Calculated properties

## SnGe [F-43m]
GGA-PBEsol results
empirical Vickers hardness estimate: 4.587 GPa
v_L (polycrystal): 4.087 km/s
S-wave velocity of the polycrystalline material: 2.337 km/s
θ_D from elastic constants: 252.9 K

## zinc-blende GaSb [F-43m]
GGA-PBE results
empirical Vickers hardness estimate: 4.332 GPa
v_L (polycrystal): 3.956 km/s
S-wave velocity of the polycrystalline material: 2.329 km/s
θ_D from elastic constants: 247.1 K
experimental value: Knoop hardness 4.39 GPa (zincblende, 300 K), longitudinal speed of sound 4.26 km/s (298 K), transverse speed of sound 2.52 km/s, Debye temperature 266 K (referred to 0 K)

## indium antimonide-I
r²SCAN results
empirical Vickers hardness estimate: 3.408 GPa
v_L (polycrystal): 3.635 km/s
S-wave velocity of the polycrystalline material: 2.013 km/s
θ_D from elastic constants: 203.6 K
experimental value: Knoop hardness 2.2 GPa, longitudinal speed of sound 3.4 km/s, transverse speed of sound 1.91 km/s (293 K), Debye temperature 202 K

## In4Sb3P [P-43m, cubic]
DFT-LDA results
remark: doubtful
empirical Vickers hardness estimate: 2.883 GPa
v_L (polycrystal): 3.712 km/s
S-wave velocity of the polycrystalline material: 1.839 km/s
θ_D from elastic constants: 194.7 K

## In4N3P [P-43m]
r²SCAN results
empirical Vickers hardness estimate: 6.772 GPa
v_L (polycrystal): 5.286 km/s
S-wave velocity of the polycrystalline material: 2.691 km/s
θ_D from elastic constants: 343.6 K

## Sn4GeC3 [P-43m]
PET-MAD-S 1.6 (machine-learned potential) results
empirical Vickers hardness estimate: 7.818 GPa
v_L (polycrystal): 5.130 km/s
S-wave velocity of the polycrystalline material: 2.836 km/s
θ_D from elastic constants: 353.7 K

## ZB gallium arsenide
Tersoff (force field) results
empirical Vickers hardness estimate: 5.831 GPa
v_L (polycrystal): 4.848 km/s
S-wave velocity of the polycrystalline material: 2.694 km/s
θ_D from elastic constants: 316.1 K
experimental value: microindentation hardness 721 kgf/mm², or 7.07 GPa, longitudinal speed of sound 5.12 km/s, transverse speed of sound 3.35 km/s (single crystal, 300 K, piezoelectrically active shear mode), Debye temperature 345 K (zincblende, 0 K, from elastic constants)

## α-tin
PET-MAD-S 1.6 (machine-learned potential) results
empirical Vickers hardness estimate: 2.883 GPa
v_L (polycrystal): 3.388 km/s
S-wave velocity of the polycrystalline material: 1.858 km/s
θ_D from elastic constants: 187.4 K
experimental value: Debye temperature 210 K (gray, calorimetric, low-temperature limit); Sn (I41/amd): Knoop hardness 7.2 kgf/mm² (polycrystal, 50 g load), longitudinal speed of sound 3.32 km/s (293 K, isotropic solid), transverse speed of sound 1670 m/s, or 1.67 km/s (298 K, rolled)

## 3C-silicon carbide
MACE-MPA-0 (machine-learned potential) results
empirical Vickers hardness estimate: 24.01 GPa
v_L (polycrystal): 11.66 km/s
S-wave velocity of the polycrystalline material: 7.099 km/s
θ_D from elastic constants: 1065 K
experimental value: microindentation hardness 25.5 GPa (β), longitudinal speed of sound 11.2 km/s (cubic), Debye temperature 1200 K (3C, 300 K); SiC (P63mc): transverse speed of sound 7.64 km/s (ceramic, pressureless sintered Enhanced Hexoloy, residual porosity, density 3.156 g/cm3, ultrasonic)

## SnSi7 [P-43m]
DFT-LDA results
empirical Vickers hardness estimate: 8.221 GPa
v_L (polycrystal): 7.193 km/s
S-wave velocity of the polycrystalline material: 4.199 km/s
θ_D from elastic constants: 501.0 K

## Ga3InN4 [P-43m]
PET-OMAD-S (machine-learned potential) results
empirical Vickers hardness estimate: 12.47 GPa
v_L (polycrystal): 6.567 km/s
S-wave velocity of the polycrystalline material: 3.596 km/s
θ_D from elastic constants: 516.4 K

## cubic indium phosphide [F-43m, cubic]
MACE-MPA-0 (machine-learned potential) results
empirical Vickers hardness estimate: 4.309 GPa
v_L (polycrystal): 4.856 km/s
S-wave velocity of the polycrystalline material: 2.510 km/s
θ_D from elastic constants: 279.8 K
experimental value: nanoindentation hardness 5.1 GPa, longitudinal speed of sound 5.16 km/s, transverse speed of sound 3.1 km/s, Debye temperature 321 K (zincblende, 0 K)

## InB3P4 [P-43m]
WC results
remark: doubtful
empirical Vickers hardness estimate: 11.63 GPa
v_L (polycrystal): 7.709 km/s
S-wave velocity of the polycrystalline material: 4.476 km/s
θ_D from elastic constants: 604.5 K

## AlSb (aluminum antimonide) [Pa-3, cubic]
GGA-PBEsol results
empirical Vickers hardness estimate: 4.556 GPa
v_L (polycrystal): 4.498 km/s
S-wave velocity of the polycrystalline material: 2.547 km/s
θ_D from elastic constants: 282.7 K
experimental value: AlSb (F-43m): Knoop hardness 4 GPa, longitudinal speed of sound 4.85 km/s (298 K), transverse speed of sound 2.84 km/s, Debye temperature 292 K (referred to 0 K)

## willemite-II silicon nitride
MACE-MPA-0 (machine-learned potential) results
empirical Vickers hardness estimate: 23.07 GPa
v_L (polycrystal): 11.65 km/s
S-wave velocity of the polycrystalline material: 6.690 km/s
θ_D from elastic constants: 1036 K
experimental value: Si3N4 (phase not stated): Vickers hardness 1700 kgf/mm² (ceramic, typical sintered body), longitudinal speed of sound 11 km/s (ceramic, 298 K, hot-pressed), transverse speed of sound 6.25 km/s (approximate), Debye temperature 1150 K

## zinc-blende BP [F-43m]
GFN1-xTB (tight binding) results
empirical Vickers hardness estimate: 20.38 GPa
v_L (polycrystal): 10.88 km/s
S-wave velocity of the polycrystalline material: 6.823 km/s
θ_D from elastic constants: 977.9 K
experimental value: nanoindentation hardness 26 GPa (polycrystal, load 0.5 N, Berkovich nanoindentation), Debye temperature 982 K